Formula	Space group	Case	experimental value	Functional	Remark	Result
TlBiS2	R-3m	-	-	PET-OMAD-S (machine-learned potential)	-	G_Hill 21.74 GPa; Young's modulus E in the Hill approximation 55.82 GPa; elastic stiffness c11 77.81 GPa; elastic stiffness c12 23.84 GPa; elastic stiffness c13 31.87 GPa; elastic stiffness c33 57.87 GPa
LiInSi	F-43m	-	-	DFT-LDA	doubtful: the gap is so narrow that the bands may be crossed or inverted	calculated Eg 0.1 eV
lithium fluoride (LiF)	-	-	highest zone-centre phonon 305.2 cm⁻¹	DFT (PBE)	without LO-TO splitting	top zone-centre optical mode 280 1/cm
hexagonal close-packed yttrium	-	at 4 GPa	Y (hcp, P63/mmc) at ambient pressure: bulk modulus 41 GPa	PET-OMAD-S (machine-learned potential)	-	bulk modulus 47 GPa
rock-salt strontium monoselenide	-	-	volume 30.23 Å³/atom (diffraction)	TPSS	-	atomic volume 31 Å³ per atom
zinc-blende BeS	F-43m	-	bulk modulus 105 GPa	DFT (PBEsol)	-	bulk modulus 97 GPa
Mg3PbS4	#221	-	-	LAK	-	ΔHf -1.2 eV/atom
hexagonal close-packed metallic silver	-	started as hcp	-	DFT-LDA	doubtful: it includes the strain energy of another functional's geometry	E − E_fcc 7.02 meV per atom
B2NiW2	#71	-	-	DFT (PBEsol)	-	electron-phonon resistivity at 300 K 24 μΩ-cm
AuPt3	#221	-	-	DFT (PBEsol)	doubtful	mixing energy relative to Pt and Au in the Fm-3m structure 60.63 meV per atom
ZrMoN2	P-6m2	-	-	r2SCAN meta-GGA	-	electron-phonon resistivity at 300 K 74 μΩ-cm
AlB2N2P	I-4m2	-	-	GW (G0W0@PBE)	-	calculated Eg 2.0 eV